* CoNi2Ge6 in Immm, in the CoNi2Si6 lattice: rSCAN density of states within about 0.2 eV of the Fermi energy 0.201 states/eV per atom
* GaAlSb2 in Cm: PET-OMat-S+D3(BJ) (machine-learned potential) E_form -0.07 eV per atom
* CoAl3 in Pm-3m, +3% uniaxial strain along [111]: r2SCAN meta-GGA lowest optical phonon frequency at Γ (imaginary shown as negative) 115.4 cm^-1
* HfSi3O8 in Cmmm: DFT (PBEsol) hole effective mass (harmonic mean over directions) 1.642 mₑ
* ordered Hf0.5Zr0.5Se2 in P2_1/c: DFT (PBEsol) calculated density 6.643 g/cm3, nearest-neighbor distance averaged over all atoms 2.620 angstrom, unit-cell edge length a 6.988 angstrom, cell parameter along the b axis 6.629 angstrom, lattice parameter c 6.986 angstrom, lattice angle β of the conventional cell 115.2 deg
* Nd2CoO4 in Fmmm: DFT (PBEsol) (remark: not the ground state) volume 12.1 Å³ per atom
* AgTlTe in Pnma: PET-MAD-S 1.6 (machine-learned potential) volume 28.5 Å³ per atom [expt.: volume 27.44 Å³/atom (diffraction)]
* Sc3RuC4 in Immm: DFT (PBEsol) volume 11.2 Å³ per atom [expt.: volume 11.51 Å³/atom (293 K, diffraction)]
* PbSiC2 in P3m1, biaxially strained by -1% in the (10-10) plane: PW91 strain-induced change in total energy 2.907 meV per atom, mean biaxial stress (tension positive) -3.229 GPa
* Mo4SSeTe6 in Pm: DFT (PBE) (remark: doubtful: it includes the strain energy of another functional's geometry) E_form -0.37 eV per atom
* ZrNbF6 in Fm-3m: DFT (PBE) E_form -2.98 eV per atom
* NaBiCl4, two-dimensional crystal: DFT (PBEsol) (remark: without LO-TO splitting) highest phonon wavenumber at q = 0 (without LO–TO splitting) 248 cm^-1
* HfNb4C5 in R-3m, -1.2% biaxial strain in the (0001) plane: DFT (PBE) volume 11.3 Å³ per atom
* SrZrPt4 in F-43m, biaxially strained by +0.75% in the (110) plane: DFT (PBEsol) volume 18.3 Å³ per atom
* Ba2ScTaO6 in Pmm2: DFT-LDA (remark: doubtful) E_form -3.70 eV per atom
* YReIr2Si2 in Cmmm: DFT (PBE) E_form -0.66 eV per atom
* NaZnP in P4/nmm: MACE-MPA-0 (machine-learned potential) isotropic shear modulus μ (Hill approximation) 23.45 GPa, Young's modulus (Voigt–Reuss–Hill average) 60.11 GPa, C11 90.10 GPa, C12 24.00 GPa, C13 26.71 GPa, C33 78.47 GPa
* LiBGeO4 in I-4, biaxially strained by +1.2% in the (001) plane: DFT (PBEsol) (remark: doubtful) hole effective mass (harmonic mean over directions) 4.251 mₑ
* GaAl3N4 in P3m1, -0.5% biaxial strain in the (0001) plane: DFT (PBEsol) strain perpendicular to the (0001) plane 0.274 %
* Ni3Al4 in C2/m, under uniaxial strain of +1% in the [010] direction, other dimensions fixed: DFT (PBEsol) nearest-neighbor distance averaged over all atoms 2.398 angstrom, d_min(Al–first shell) 2.379 angstrom, longest center-to-vertex distance in the Al coordination polyhedron 2.503 angstrom
* TaNb4C5 in C2/m, -3% uniaxial strain along [010]: PET-OMAD-S (machine-learned potential) volume 10.9 Å³ per atom
* ScGaO3 in I4/mcm: DFT (PBEsol) volume 10.3 Å³ per atom
* AgAlTe2 in I-42d: HSE06 hybrid DFT theoretical energy band gap 1.99 eV [expt.: band gap 2.27 eV (chalcopyrite, 300 K)]
* IrNi2CuAl2 in P-4m2: revPBE (remark: doubtful) density of states within about 0.2 eV of the Fermi energy 0.722 states/eV per atom
* Hf4Ti4Si5 in Cmmm, biaxially strained by +3% in the (001) plane: WC density of states within about 0.4 eV of the Fermi energy 0.985 states/eV per atom
* matlockite-type BaFCl in P4/nmm: r2SCAN meta-GGA volume 23.7 Å³ per atom [expt.: volume 23.56 Å³/atom (diffraction)]
* TbRhSi3 in I4mm, biaxially strained by +1.5% in the (001) plane: DFT (PBE) density of states within about 0.2 eV of the Fermi energy 1.083 states/eV per atom, spin polarization ratio near the Fermi energy -71.59 %, highest spin magnetic moment among all atomic sites 5.676 μ_B, strain-induced change in total energy 4.125 meV per atom, mean biaxial stress (tension positive) 2.619 GPa
* WMo2VS8 in P3m1, biaxially strained by -1.5% in the (0001) plane: PBE+D3(BJ) unit-cell edge length a 3.101 angstrom, lattice parameter c 24.03 angstrom, calculated density 5.670 g/cm3, nearest-neighbor distance averaged over all atoms 2.376 angstrom, d_min(W–first shell) 2.396 angstrom, longest center-to-vertex distance in the W coordination polyhedron 2.397 angstrom
* Cr3NiO6 in R3: DFT-LDA (remark: not the ground state; doubtful) density of states within about 0.2 eV of the Fermi energy 0.881 states/eV per atom, spin polarization ratio near the Fermi energy 19.80 %
* ordered In0.5Ga1.5O3 in Cm, under uniaxial strain of -3% in the [100] direction, other dimensions fixed: GLLB-SC hole effective mass (harmonic mean over directions) 3.550 mₑ
* AuSb4 in Ccce: revPBE+D3(BJ) (remark: doubtful) density of states within about 0.2 eV of the Fermi energy 0.456 states/eV per atom
* InBi in P63/mmc: revPBE volume 32.4 Å³ per atom [expt.: InBi (P4/nmm): volume 29.88 Å³/atom (diffraction)]